Calculated properties

With GW (G0W0 from PBE), we obtain for cubic GeTe a theoretical direct band gap of 0.550 eV.
Calculations on Ti₃CoNi₄Si₄ (space group Pm) with PET-OMat-S (machine-learned potential) yield a wavenumber of the lowest-lying optical phonon at the Brillouin zone centre (negative if imaginary) of 104.7 cm⁻¹.
With DFT (r2SCAN), we obtain for K₃ScCl₆ (space group Fm3̄m) a volume per atom of 31.3 Å³/atom.
With PET-MAD-S 1.6 (machine-learned potential), we obtain for CsPbI₃ (space group P4/mbm) (-1.5% biaxial strain in the (001) plane) a strain energy of 2.244 meV atom⁻¹ and a mean in-plane normal stress in the tension-positive convention of -0.505 GPa.
With HSE06@PBE, we obtain for a freestanding sheet of ZrSnS₄ (-0.5% biaxial strain in its plane) a theoretical direct band gap of 1.917 eV.
With DFT (PBE), we obtain for Fe₅Co₄Pt₂Ni₃ (space group P4mm) (-3% uniaxial strain along [001]) an a of 2.922 Å, a lattice parameter c of 19.67 Å, a density of 10.69 g/cm^3, a mean nearest-neighbour (NN) spacing of 2.461 Å, a minimum distance from Pt to its nearest neighbors of 2.615 Å and a longest center-to-vertex distance in the Pt coordination polyhedron of 2.922 Å.
With SevenNet-0 (machine-learned potential), we obtain for tetragonal WSi2 (space group I4/mmm) a volume per atom of 13.7 Å³/atom. As measured, it has a volume of 13.48 Å³/atom (diffraction).
With HSE06@PBE, we obtain for KLaSn₂O₆ (space group P4/mmm) (+0.5% biaxial strain in the (110) plane) a theoretical bandgap energy of 3.46 eV.
With DFT (LDA), we obtain for GeSiCSn (space group P3m1) an electronic density of states near the Fermi level (within about 0.4 eV) of 0.301 states/eV per atom.
Calculations on ordered Cd₀.₅Zn₀.₅S (space group P3m1) (-1% uniaxial strain along [0001]) with SevenNet-l3i5+D3(BJ) (machine-learned potential) yield a strain energy of 0.607 meV atom⁻¹ and a uniaxial stress (tension positive) of -0.863 GPa.
With revTPSS, we obtain for PbSiGe₂ (space group P4̄m2) (-3% uniaxial strain along [110]) an electronic density of states near the Fermi level (within about 0.4 eV) of 0.156 states/eV per atom.
Calculations on InI (space group Cmcm) (+1.6% uniaxial strain along [010], other dimensions held) with rev-vdW-DF2 yield a hole eff. mass (directional harmonic avg.) of 0.286 mₑ.
Calculations on NaO (space group Immm) with DFT (PBE) yield a longest center-to-vertex distance in the O coordination polyhedron of 1.542 Å.
With WC, we obtain for Nb₂O₅ (space group Cmmm) (+1.2% uniaxial strain along [100]) a volume per atom of 13.9 Å³/atom. In experiments on unstrained Nb2O5 (C2/c), the volume is 11.91 Å³/atom (diffraction).
With PET-OMAD-S (machine-learned potential), we obtain for YTlBr₄ (space group Cmmm) (+0.75% uniaxial strain along [001]) a strain energy of 0.164 meV atom⁻¹ and a uniaxial stress (tension positive) of 0.184 GPa.
With GLLB-SC, we obtain for CaGa₂As₂ (space group P2₁/c) (on the lattice of BaGa2As2) a theoretical bandgap energy of 1.52 eV.